{"formula": "Nb4VN5", "sg": "P-6m2", "case": "-1% (0001) biaxial strain", "xc": "PBE", "mean density of states in a window of roughly ±0.2 eV centred on EF [states/eV per atom]": 0.128}
{"formula": "CaFe2PAs", "sg": "I4mm", "xc": "PBEsol", "mean density of states in a window of roughly ±0.2 eV centred on EF [states/eV per atom]": 0.450}
{"formula": "FeCo4", "sg": "C2/m", "case": "+3% axial strain in the [100] direction", "xc": "PBEsol", "mean density of states in a window of roughly ±0.2 eV centred on EF [states/eV per atom]": 1.037, "spin polarisation near the Fermi level [%]": -68.24, "highest spin moment of any atom [μB]": 2.497, "tension-positive uniaxial stress [GPa]": 9.175}
{"formula": "KBiRu2O6", "sg": "P4/mmm", "xc": "WC", "mean density of states in a window of roughly ±0.2 eV centred on EF [states/eV per atom]": 0.519}
{"formula": "PdAu", "sg": "R-3m", "case": "+2.4% axial strain in the [1-100] direction", "xc": "PBEsol", "remark": "doubtful: the average over energy may be far from the value at the Fermi level itself, and can even change the other way", "mean density of states in a window of roughly ±0.2 eV centred on EF [states/eV per atom]": 0.667}
{"formula": "RuMoN2", "sg": "P3m1", "xc": "LDA", "mean density of states in a window of roughly ±0.2 eV centred on EF [states/eV per atom]": 0.758, "average Fermi velocity [10⁵ m/s]": 2.080}
{"formula": "AgNiO4", "sg": "Amm2", "xc": "PBE", "mean density of states in a window of roughly ±0.2 eV centred on EF [states/eV per atom]": 0.563}
{"formula": "TaWTe4", "sg": "P-6m2", "xc": "LDA", "mean density of states in a window of roughly ±0.2 eV centred on EF [states/eV per atom]": 0.555}
{"formula": "Li4Au2AgAl", "sg": "R-3m", "xc": "PBE", "mean density of states in a window of roughly ±0.2 eV centred on EF [states/eV per atom]": 0.316}
{"formula": "silicon diselenide", "sg": "P63/mmc", "xc": "r2SCAN+D3(BJ)", "remark": "doubtful: it relaxed to a cell whose proportions differ from the given one's by over 8%", "mean density of states in a window of roughly ±0.2 eV centred on EF [states/eV per atom]": 0.277, "energy relative to the Ibam phase [meV/atom]": 524.7}
{"formula": "Nb2CSb", "sg": "P63/mmc", "case": "lattice parameters set to Nb2CAs values", "xc": "LDA", "mean density of states in a window of roughly ±0.2 eV centred on EF [states/eV per atom]": 0.375}
{"formula": "Ta", "sg": "Im-3m", "xc": "PBE", "mean density of states in a window of roughly ±0.2 eV centred on EF [states/eV per atom]": 1.347, "average Fermi velocity [10⁵ m/s]": 5.900, "orientationally averaged unscreened plasma frequency [eV]": 8.745, "directionally averaged resistivity–mean free path product [10⁻¹⁶ Ω m²]": 4.279, "experiment": "plasma energy 7.2 eV (295 K, Drude fit)"}